LuTiO3 in R32 (no spin) was studied in r2SCAN, where its formation energy equals -3.37 eV per atom.
Within r2SCAN, tetragonal MnCsP in P4/nmm, No. 129 is found to have a density of 4.39 g/cm³ and a cohesive energy of 3.10 eV/atom.
Within PBE, monoclinic Hf5Sc2O13 in C2/m, No. 12 is found to have a formation energy of -3.44 eV per atom.
Within HSE06, cubic double perovskite Sr2MnMoO6 in Fm-3m is found to have a formation energy of -2.46 eV per atom.
monoclinic RhSrF7 in P21, No. 4 was studied in r2SCAN, where its density equals 3.91 g/cm³, its energy above competing phases equals 17 meV/atom and its cohesive energy equals 3.96 eV/atom.
Within PBE, tetragonal Ir5Mn3Nb2 in P4/m, No. 83 is found to have a magnetic moment of 0.00 μB per atom.
Within r2SCAN, orthorhombic CoMoP in Pnma, No. 62 is found to have a magnetic moment of 0.05 μB per atom.
Within r2SCAN, trigonal Sn2AuRh in P-3m1, No. 164 is found to have a magnetic moment of 0.00 μB per atom.
Within r2SCAN+U, monoclinic FeHg2Ca2O5 in C2/m, No. 12 is found to have a magnetic moment of 0.00 μB per atom.
Within PBE, TbVO4 in I41/amd is found to have a volume of 13.8 Å³ per atom. When it is measured, the volume is 13.58 Å³/atom (diffraction).
Within r2SCAN with independent particles and HSE06's gap, where absorption reaches 1 per μm, tetragonal VTaYLuO8 in I-4, No. 82 (gap: HSE06, wavelength: 589, thickness: 500) is found to have a photon energy at which absorption reaches 1 per μm of 4.51 eV.
Within rev-vdW-DF2, tetragonal Ta2Se in P4/nmm, No. 129 is found to have a formation energy of -0.46 eV per atom.